Ag3P11 (space group Cm, no. 8) (-4.5% biaxial strain in the (001) plane, other dimensions held) was studied in GGA-PBEsol, where its electron band mass equals 0.39 m_e.
CaMn2P2 (space group I4/mmm, no. 139) (spins ferromagnetic) was studied in DFT-LDA (remark: doubtful: it includes the strain energy of another functional's geometry), where its ΔHf equals -0.87 eV atom⁻¹.
Cu2AsCl (space group P3m1, no. 156) (at 1.5 GPa) was studied in r²SCAN, where its relative volume change equals -1.992 %.
V3MoC4 (space group P4/mmm, no. 123) was studied in HSEsol, where its mean density of states in a window of roughly ±0.2 eV centred on EF equals 0.418 states/eV per atom, its Voigt–Reuss–Hill shear modulus equals 257.9 GPa, its modulus of elasticity (Hill average) equals 627.5 GPa, its elastic constant C11 equals 710.1 GPa, its elastic constant C12 equals 243.3 GPa and its elastic constant C13 equals 155.6 GPa.
Within rVV10, C6H8O4 (space group P1, no. 1) (at 4 GPa) (remark: doubtful) is found to have an electron band mass of 2.42 m_e.
Within r²SCAN, In3AlNAs3 (space group P3m1, no. 156) (on the lattice of Ga3AlNAs3) is found to have a mean NN distance of 2.282 Å and an average distance from the In site to its first coordination shell of 2.343 Å.
Measurements on VPt3 (I4/mmm) find a saturation moment per atom of 0.025 μB (4.2 K, high-field magnetization to 150 kOe). D022 VPt3 (space group I4/mmm, no. 139) (spins ferromagnetic) was studied in r²SCAN, where its magnetic moment equals 0.25 μB per atom.
W2CrTe4Se2 (space group P3m1) (spins alternating (0001) planes) was studied in r2SCAN+rVV10, where its mean density of states in a window of roughly ±0.4 eV centred on EF equals 0.367 states/eV per atom and its maximum local spin moment equals 2.838 Bohr magnetons.
Within PET-OMAD-S (machine-learned potential), Cu2SiS2Te (space group Imm2, no. 44) (on the lattice of Cu2GeS2Te) is found to have a Voigt–Reuss–Hill shear modulus of 32.39 GPa, a modulus of elasticity (Hill average) of 83.00 GPa, a Hill-averaged Poisson ratio of 0.281, a speed of sound (longitudinal, polycrystalline) of 4.748 km s⁻¹, a polycrystalline shear wave velocity of 2.619 km s⁻¹ and a Debye characteristic temperature from elastic data of 318.4 K.
Rh8Li3ZnGe4 (space group I4/mmm, no. 139) was studied in r²SCAN, where its bulk elastic modulus equals 157 GPa.
Within HSE, cubic NaNbO3 (remark: without LO-TO splitting) is found to have a top zone-centre optical mode of 536 cm-1.
Within r²SCAN, Cu2InGaTe4 (space group Pmm2) is found to have a density ρ of 5.925 g/cm^3 and a mean NN distance of 2.614 Å.
Within PET-OMat-S (machine-learned potential), MoCr4Ga (space group F-43m, no. 216) is found to have an atomic volume of 12.9 Å3/atom.
SrAu2GaAl (space group I-4m2, no. 119) was studied in r²SCAN, where its density ρ equals 8.905 g/cm^3, its mean NN distance equals 2.756 Å, its lattice constant a equals 4.374 Å, its unit-cell parameter c equals 11.27 Å and its ⟨d⟩ from the Au site to its 5 NNs equals 2.644 Å.
CdZn4O5 (space group I4/mmm, no. 139) (+1% biaxial strain in the (001) plane) was studied in HSE, where its atomic volume equals 10.7 Å3/atom.
Within HSE, K2Pt4SeS5 (space group Cm, no. 8) is found to have an atomic volume of 23.8 Å3/atom.
Within GGA-PBEsol, MgSc2SiN4 (space group I-42m, no. 121) is found to have a bulk elastic modulus of 156 GPa.
Within r²SCAN, Ga2B3N3P2 (space group I-4m2, no. 119) is found to have a ΔHf of -0.21 eV atom⁻¹.
Within HSE, Ta5W2 (space group C2/m, no. 12) (-1.5% biaxial strain in the (001) plane) is found to have an atomic volume of 17.1 Å3/atom.
In the lab, Ag (Fm-3m) shows a band gap of 0 eV (a metal, no gap). fcc Ag was studied in DFT-LDA, where its theoretical band-gap energy equals 0.00 eV.
FeRhNi4 (space group Amm2) (+1% biaxial strain in the (001) plane) was studied in r²SCAN, where its magnetic moment equals 1.12 μB per atom.
Within r²SCAN, V8Ta (space group I4/mmm, no. 139) (-0.75% biaxial strain in the (001) plane) is found to have an atomic volume of 13.8 Å3/atom.
Within r²SCAN, Si5Ge3Sn2 (space group Cm, no. 8) (-1.5% uniaxial strain along [001]) is found to have an atomic volume of 23.1 Å3/atom.
Within r²SCAN, Cs4CdZnGe2 (space group C2/m) (-1.5% biaxial strain in the (001) plane) is found to have an atomic volume of 39.7 Å3/atom.